Compound  Symmetry  Functional  Calculated band gap [eV]  experiment
cubic La2Sn2O7  Fd-3m  HSE  4.39  band gap 4.3 eV (pyrochlore)
tetragonal Rb2CaH2F2  I4/mmm  HSE  5.09  -
trigonal NbRuW17S35  P3m1  r2SCAN+rVV10  0.00  -
trigonal SrMgPI  P3m1  HSE  2.84  -
orthorhombic BeSiAs2  Pna2_1  r2SCANh  1.67  -
orthorhombic Sc2Hf3Ir3Cu2Sn2Sb3  Imm2  r²SCAN  0.59  -
tetragonal CuZn2GaTe4  I-42m  DD-RSH-CAM with spin-orbit coupling  1.82  -
NaCuSe  P63/mmc  DD-r2SCANH with spin-orbit coupling  1.26  -
triclinic Li6TaSb17O48  P1  HSE  3.28  -
orthorhombic Cs2Ag2TeS  Pmma  HSE06+D3  1.81  -
orthorhombic Nb3Cl7  Cmce  r2SCAN+rVV10  1.05  -
orthorhombic Ba3SiO  Pnma  HSE  0.47  band gap 0.62 eV (orthorhombic inverse perovskite, ceramic, 300 K, diffuse reflectance)
monoclinic GeSi14C15  Cm  HSE  2.84  -
monoclinic Sr3Ge2Sb4  P2_1/c  DD-r2SCANH with spin-orbit coupling  1.00  -
orthorhombic Zn5In4As4Te5  Cmc2_1  G0W0 with spin-orbit coupling  0.95  -
ZnInGa2As3Te  Pc  HSE  1.17  -
AgTaO3  Pnn2  HSE  2.78  -
rhombohedral Ca3CdZnAs2S2  R3m  HSE  1.61  -
tetragonal AgCuCdSiSe4  I-4  DD-RSH-CAM with spin-orbit coupling  2.14  -
monoclinic BaIr2S4  P2_1/m  HSE  2.19  -
orthorhombic MgZr2O5  Cmcm  DD-r2SCANH with spin-orbit coupling  7.37  -
hexagonal Ta2NbC3  P6_3/mmc  r²SCAN  0.00  -
Sc2GeS4  Pnma  HSE  1.88  -
monoclinic RbNbOBr4  C2  HSE  2.87  -
orthorhombic CsBeSbSiTe2  P222_1  HSE06+D3  0.00  -
tetragonal NaY2TiO5Cl  P4/nmm  HSE  3.67  -
rhombohedral Sr4NiO6  R-3c  HSE  2.90  -
ZrCoZn2  I4/mmm  r²SCAN  0.00  -
tetragonal KSr2Ni5Ge5  P4/mmm  HSE  0.00  -
monoclinic ZnSi4N4  P2_1/c  HSE  0.97  -
tetragonal CaReO4  I4_1/a  r²SCAN  0.63  -
LiCuGa2S4  I-42m  HSE  2.44  -